compound	space group	system	observed	method	remark	top optical phonon [cm⁻¹]
AgCuSb2	P-3m1, trigonal	-	-	DFT (r2SCAN)	without LO-TO splitting	171
hcp Mg	P6_3/mmc, hexagonal	(0001) biaxial strain, ε_∥ = +1.5%, ε_⊥ = 0	unstrained Mg (hcp, P63/mmc): highest zone-centre phonon = 7.23 THz (290 K, Γ3+ mode, from force-constant fit to measured phonon data)	DFT (PBEsol)	without LO-TO splitting	248
pyrite-type AuSb2	-	-	-	DFT (PBEsol)	without LO-TO splitting	160
Ti2VCN2	I4/mmm, tetragonal	-	-	PET-MAD-S 1.6 (machine-learned potential)	without LO-TO splitting	685
zinc-blende BeS	F-43m, cubic	+3% axial strain in the [111] direction	-	PET-OMAD-S (machine-learned potential)	without LO-TO splitting	566
Au2Bi	Fd-3m	at 2 GPa	-	PET-OMAD-S (machine-learned potential)	without LO-TO splitting	196
geikielite (MgTiO3)	R-3, rhombohedral	P = 5 GPa	MgTiO3 (R-3) at ambient pressure: highest zone-centre phonon = 714 cm⁻¹ (powder, 293 K, Raman spectroscopy)	DFT (PBEsol)	without LO-TO splitting	721
Ti	P6/mmm	at 4 GPa	-	GFN1-xTB (tight binding)	without LO-TO splitting	294